First-principles data

- tetragonal Cd$_3$Pt$_4$In (I4/mmm): HSE06 calculated band-gap energy 0.0 eV
- orthorhombic ordered Sn$_{0.5}$Si$_{0.5}$O$_2$ (Cmmm), uniaxial [001] strain of +2%, laterally clamped: RS-DDH calculated lowest direct bandgap 4.465 eV
- tetragonal WRuCo$_2$ (I$\bar{4}$m2): PBEsol speed of sound (longitudinal, polycrystalline) 5.866 km/s, aggregate shear-wave velocity V$_S$ 3.116 km/s, θ$_D$ from the mean sound velocity 449.1 K
- Na4AuIBrCl (P2/m), -1.6% uniaxial strain along [001]: r²SCAN cell volume per atom 27 Å³ per atom
- cubic SrCaAgP (F$\bar{4}$3m): PBEsol lowest zone-centre optic mode frequency (negative when imaginary) 89.63 1/cm
- CuGaSTe (I212121): r²SCAN orientationally averaged effective hole mass (harmonic average) 0.240 m₀
- AlGa2N3 (Imm2): r2SCAN0 calculated lowest direct bandgap 4.783 eV [expt.: AlGa2N3 (alloy, P63mc): band gap 4.09 eV (film, photoluminescence peak)]
- triclinic HgI$_2$Br (P1): rVV10 E$_{form}$ -0.6 eV/atom